First-principles data

* cubic MgCo2 (space group Fd-3m): r2SCAN meta-GGA magnetization M 1.06 μB/atom
* monoclinic Ag8Cu (space group C2/m), (100) in-plane biaxial strain of +1.5%: GGA-PBEsol cell volume per atom 16.3 Å³/atom
* MnPd2Ga (space group Fm-3m): DFT-LDA cell volume per atom 13.7 Å³/atom
* LiTaPt2 (space group P4/mmm): GGA-PBEsol frequency of the lowest Γ-point optical mode (negative values denote imaginary frequencies) 98.55 cm⁻¹
* monoclinic La2Mo2C3 (space group C2/m): GGA-PBEsol cell volume per atom 16.8 Å³/atom
* Ba2HfTaO6 (space group P4/mmm): GGA-PBEsol cell volume per atom 13.9 Å³/atom
* monoclinic C10H5F5Fe (space group P2_1/m), at 3 GPa: HSE06+D3 computed minimum vertical band gap 4.950 eV
* tetragonal FeRhPdMn (space group I-4m2), at 6 GPa: r2SCAN-L magnetization M 0.06 μB/atom
* orthorhombic LaTaN2O (space group Fmmm), (001) in-plane biaxial strain of -0.75%: r2SCAN meta-GGA computed energy band gap 1.02 eV; vs lab value: unstrained LaTaN2O (monoclinic perovskite, C2/m): band gap 1.95 eV (powder, UV-vis diffuse reflectance)
* monoclinic W2MoCo2Ni7 (space group C2/m): HSE06 hybrid DFT computed energy band gap 0.00 eV
* tetragonal ScTiCo2 (space group P4/mmm): RPA@PBEsol (remark: doubtful: it includes the strain energy of another functional's geometry) enthalpy of formation -0.32 eV atom⁻¹
* orthorhombic Ir4CuAl3 (space group Pmmm): GGA-PBEsol cell volume per atom 13.2 Å³/atom
* tetragonal Zr2Pt3 (space group I4/mmm): GGA-PBEsol enthalpy of formation -1.05 eV atom⁻¹
* trigonal Sc2Ti3N4 (space group P-3m1): DFT-LDA enthalpy of formation -2.03 eV atom⁻¹
* monoclinic SbCuTe2 (space group P2_1/m): r2SCAN meta-GGA cell volume per atom 30.2 Å³/atom
* monoclinic VNi5 (space group C2/m): GGA-PBEsol computed energy band gap 0.00 eV